manganostibite (Mn7SbO8(AsO4)): theory against experiment

Volume: calculated: r²SCAN+U 12.21 Å³/atom | experiment: 11.87 Å³/atom (diffraction)
Density: calculated: r²SCAN+U 5.01 g/cm³ | experiment: 4.95 g/cm³ (manganostibite); 5.14 g/cm³ (manganostibite, single crystal, X-ray density for ideal formula, X-ray diffraction); 5 g/cm³ (manganostibite, calculated from X-ray cell); 4.949 g/cm³ (manganostibite)